Computed values

1. Pd2Cl5F3 (Cm, monoclinic), (001) in-plane biaxial strain of -2.4%: PBEsol V/N 18 Å^3/atom
2. ordered Ga0.2Al0.8N (I-4, tetragonal): r2SCAN V/N 11 Å^3/atom
3. Pd2AgZn (P4/mmm): MACE-MPA-0 (machine-learned potential) V/N 16 Å^3/atom
4. ordered Ba0.5Ca2.5SrTa2O9 (P-6, hexagonal): MACE-MPA-0 (machine-learned potential) V/N 15 Å^3/atom
5. MgNbRuIr (F-43m): r2SCAN V/N 15 Å^3/atom
6. Cu2SiO3 (Cmc21, orthorhombic), (100) in-plane biaxial strain of -1.6%: PET-MAD-S 1.6+D3(BJ) (machine-learned potential) V/N 12 Å^3/atom
7. BaMgZnGa2 (I-4m2, tetragonal), +1% uniaxial deformation along [110]: r2SCAN V/N 24 Å^3/atom
8. NbPdGeSi (Pmn21): HISS V/N 16 Å^3/atom
9. MgCd5S2Te4 (P3m1), at 6 GPa: optB88-vdW V/N 29 Å^3/atom
10. Ti3VGa2N2 (P3m1): SG4 V/N 12 Å^3/atom
11. KRhF6 (R-3, rhombohedral), under 20 GPa: HSE06 V/N 11 Å^3/atom
12. V2IrC (R3m, rhombohedral): r2SCAN V/N 11 Å^3/atom
13. P-Ti3AlC, +2.25% uniaxial deformation along [110]: r²SCAN-L V/N 15 Å^3/atom
14. CuLuSe2 (P3m1): r2SCAN V/N 27 Å^3/atom
15. AlAsSiSe (P3m1, trigonal): HSE06+D3 V/N 24 Å^3/atom
16. CrWCu8 (P2/m, monoclinic): r2SCAN V/N 12 Å^3/atom
17. In4AlPAs4 (Imm2), +3% uniaxial strain along [100]: PET-OMAD-S (machine-learned potential) V/N 27 Å^3/atom
18. TaTi2Si3C6 (P3m1, trigonal): r2SCAN V/N 12 Å^3/atom
19. ordered Sn0.5Ge0.5 (F-43m, cubic): PBEsol+SOC V/N 29 Å^3/atom
20. Au5Ag (Cmmm, orthorhombic), +0.5% uniaxial deformation along [010]: PBEsol V/N 17 Å^3/atom
21. Sr2SnSiGe (Pm, monoclinic): PET-OMat-S (machine-learned potential) V/N 28 Å^3/atom
22. MgCdSnS3 (P3m1, trigonal), (11-20) in-plane biaxial strain of +1%: r2SCAN V/N 21 Å^3/atom
23. HfPd5 (Cmmm, orthorhombic): HSE06 V/N 16 Å^3/atom
24. CuBC4N4 (copper(I) tetracyanoborate) (P-43m, cubic), -3% uniaxial deformation along [001]: r2SCAN V/N 16 Å^3/atom
25. MgMnPt2 (Pmmm, orthorhombic), +0.75% uniaxial deformation along [110]: PET-OMat-S (machine-learned potential) V/N 15 Å^3/atom
26. VSe (vanadium(II) selenide) (P63/mmc, hexagonal), (0001) in-plane biaxial strain of -0.8%: PBEsol (remark: not the ground state) V/N 17 Å^3/atom [experiment: unstrained VSe (P63/mmc): volume = 16.59 Å³/atom (diffraction)]
27. MgGa2O4 (magnesium gallium oxide) (Cmcm, orthorhombic): r2SCAN V/N 9 Å^3/atom
28. YSc3In2N6 (P2/m): HSE06 V/N 12 Å^3/atom
29. TiSiC2 (P63mc, hexagonal): PBEsol V/N 12 Å^3/atom
30. HfTaGaC (P-3m1): r2SCAN V/N 15 Å^3/atom
31. CB4Cl6O (R3m, rhombohedral), under 1.5 GPa: r²SCAN+D3(BJ)-ATM V/N 19 Å^3/atom [experiment: CB4Cl6O (R3m) at ambient pressure: volume = 22.69 Å³/atom (292 K, diffraction)]
32. Ca2Y4PtAu5 (I4/mmm): PBEsol V/N 22 Å^3/atom